Computed values

formula & space group & method & remark & magnetization M [μB/atom] & measured \\
\hline
C14 NbMn$_2$ & - & SCAN & in its own antiferromagnetic order & 0.00 & - \\
L12 TaRh$_3$ & Pm-3m, no. 221 & SCAN & - & 0.00 & - \\
NiTa2O6 & P42/mnm & r2SCAN+D4 & in its own antiferromagnetic order & 0.00 & - \\
hexagonal Mn$_5$Si$_3$ & P6$_3$/mcm, no. 193 & r2SCAN+rVV10 & - & 1.74 & - \\
B20 iron germanide & P2$_1$3, no. 198 & BLYP & - & 0.55 & saturation moment per atom 0.5 μB (cubic B20) \\
FeB-type MnB & Pnma & PBE0 & - & 1.53 & saturation moment per atom 0.96 μB (0 K) \\
layered perovskite Sr2RuO4 & I4/mmm & vdW-DF2 & in its own antiferromagnetic order & 0.00 & - \\
Ti$_2$AlC MAX phase & P6$_3$/mmc, no. 194 & HSE06 & - & 0.00 & - \\
Sr-122 & I4/mmm, no. 139 & r2SCAN+D4 & in its own antiferromagnetic order & 0.00 & - \\
cubic Laves phase NbCr$_2$ & - & rev-vdW-DF2 & - & 0.00 & - \\
rutile nickel(II) fluoride & - & r2SCAN0 & in its own antiferromagnetic order & 0.00 & - \\
Ba$_3$Gd$_2$P$_4$S$_{16}$ & Pbcn, no. 60 & PBE & in its own antiferromagnetic order & 0.00 & - \\
LuCo$_3$ & R-3m, no. 166 & B3LYP & - & 1.04 & - \\
heptachromium tricarbide & Pnma, no. 62 & HSEsol & - & 0.40 & - \\
LuCoC$_2$ & Amm2, no. 38 & BLYP & - & 0.00 & - \\
Ni3S2 & R32 & LDA & - & 0.00 & - \\
tetragonal Mn2B & I4/mcm & LDA & - & 0.00 & - \\
CsCl-type iron monoaluminide & - & LDA & - & 0.32 & - \\
C15 ZrCo$_2$ & - & r2SCAN0 & in its own antiferromagnetic order & 0.00 & - \\
ferrous bromide & P-3m1, no. 164 & HSE06 & in its own antiferromagnetic order & 0.00 & saturation moment per atom 1.416 μB (in a saturating field, 4.2 K, magnetization above the metamagnetic transition at 3.15 T) \\
type-a potassium copper trifluoride & - & revPBE+D3 & in its own antiferromagnetic order & 0.00 & - \\
uvarovite (Ca$_3$Cr$_2$Si$_3$O$_{12}$) & - & AM05 & in its own antiferromagnetic order & 0.00 & - \\
CsCl-type ZrIr & - & BEEF-vdW & - & 0.00 & - \\
rock salt ytterbium monophosphide & - & AM05 & - & 0.00 & - \\